First-principles data

HSE gives Al3GaS4Te2 (Cm) a computed smallest valence-to-conduction band gap at the same k-point of 0.953 eV.
GLLB-SC gives AgGaTe2 (I-42d) a computed smallest valence-to-conduction band gap at the same k-point of 0.806 eV. Measurements on AgGaTe2 (I-42d) find a band gap of 1.36 eV.
DFT-LDA gives BeZnSe2 (#115) a computed smallest valence-to-conduction band gap at the same k-point of 2.430 eV.
vdW-DF-cx gives cubic Sr2Si (#225) (+0.8% (001) biaxial strain) a computed smallest valence-to-conduction band gap at the same k-point of 0.862 eV.
TPSSh predicts that RbBrF6 (#166) has a computed smallest valence-to-conduction band gap at the same k-point of 5.025 eV.
HSE gives tetragonal KN3 (#140) (under uniaxial strain of -1% in the [100] direction) a computed smallest valence-to-conduction band gap at the same k-point of 5.556 eV.
HISS gives ZnHg6Te7 (#160) a computed smallest valence-to-conduction band gap at the same k-point of 0.444 eV and a reciprocal of the direction-averaged inverse hole effective mass of 0.085 m₀.
HSE gives GeSi7 (#8) a computed smallest valence-to-conduction band gap at the same k-point of 1.473 eV.
HSE predicts that Rb4HCl2Br (#10) (under uniaxial strain of +0.5% in the [100] direction) has a computed smallest valence-to-conduction band gap at the same k-point of 4.675 eV, an energy difference ΔE with respect to the unstrained lattice of 0.045 meV atom⁻¹ and a uniaxial tensile stress (negative in compression) of 0.079 GPa.
B3LYP gives MgCdS2 (P-4m2) (-3.6% biaxial strain in the (001) plane) a computed smallest valence-to-conduction band gap at the same k-point of 3.427 eV.
r²SCAN gives Mg4SSe2Te (#160) a computed smallest valence-to-conduction band gap at the same k-point of 2.102 eV.
GW (G₀W₀@r2SCAN) predicts that Zn5Hg2S6Se (Imm2) has a computed smallest valence-to-conduction band gap at the same k-point of 1.309 eV.